Computed values

formula & symmetry & system & theory & volume [Å³/atom] & lab value \\
\hline
K2Co3Ga13 & Pmma & - & PBEsol & 18 & - \\
zinc orthovanadate & P2$_1$/c, #14 & - & r2SCAN & 13 & - \\
NaLi2CaAlSiN4 & Pc & - & r2SCAN & 11 & - \\
K1 Te3 V3 & P$\bar{1}$, #2 & - & r2SCAN+rVV10 & 26 & - \\
Hf4 O2 Pb1 & P6$_3$/mmc, #194 & - & r2SCAN & 16 & - \\
Ca1 Ni4 O8 & P6$_3$/mmc, #194 & - & r2SCAN+U+rVV10 & 12 & - \\
Li2NdCuOSeS & Pmmn & - & r2SCAN+rVV10 & 16 & - \\
distrontium germanide & Fm$\bar{3}$m, #225 & - & r2SCAN-L & 37 & Sr2Ge (Pnma): volume = 33.67 Å³/atom (diffraction) \\
Ag1 Au2 & P2/m, #10 & spin polarization neglected & r2SCAN & 17 & - \\
Ba5 O14 Ta4 & Cmmm, #65 & - & r2SCAN & 15 & - \\
BaCu & P63/mmc & - & r2SCAN & 36 & - \\
Bi2SF4 & Cm & - & r2SCAN+D4 & 17 & - \\
Ag15 Ga1 Rh1 S16 Se8 Sn7 & P1, #1 & - & r2SCAN+rVV10 & 25 & - \\
Pb3 Pd2 Tl1 & Fmm2, #42 & - & r2SCAN & 23 & - \\
K1 Se4 Zr2 & Cmcm, #63 & - & r2SCAN+rVV10 & 29 & - \\
Mg2 Se12 Sn5 & P2/m, #10 & - & r2SCAN+rVV10 & 26 & - \\
Cs8 I8 O48 Po1 Sn7 & P3, #143 & - & r2SCANh & 18 & - \\
Be8 Si1 Te12 Zn3 & P1, #1 & - & r2SCANh & 25 & - \\
N16 Sc1 Zr11 & C2/m, #12 & - & r2SCAN & 14 & - \\
Mo1 Sn2 & P6$_2$22, #180 & - & r2SCAN & 21 & - \\
iron diselenide & P2$_1$/c, #14 & - & r2SCAN+rVV10 & 16 & FeSe2 (Pnnm): volume = 16.48 Å³/atom (50 K, diffraction) \\
Cl1 Mg1 Sb1 Sr1 & R$\bar{3}$m, #166 & - & r2SCAN+rVV10 & 29 & - \\
K1 La4 Te5 & R$\bar{3}$m, #166 & - & r2SCAN+rVV10 & 35 & - \\
C15 NdMg$_2$ & - & - & r2SCAN & 27 & volume = 27.16 Å³/atom (diffraction) \\
Al2 Ga1 Li3 S10 Si10 Zn4 & C2/m, #12 & - & r2SCAN+rVV10 & 20 & - \\
Al8 Cd7 Cu8 Pd1 S24 & Cm, #8 & - & r2SCANh & 20 & - \\
Al2 Ge1 Ni3 & P4/mmm, #123 & - & r2SCAN & 12 & - \\
Nb3Mo11P7S14 & P321 & - & r2SCAN+rVV10 & 17 & - \\
As1 Na1 Si1 Te1 & Pca2$_1$, #29 & - & r2SCAN & 28 & - \\
Ac1 As2 Ni2 & Pnma, #62 & - & PBEsol & 18 & - \\
Pb3 S1 Se5 Sn3 & Cm, #8 & - & vdW-DF3-opt2 & 27 & - \\
LiSrAlN2 & P21/c & - & r2SCAN & 13 & - \\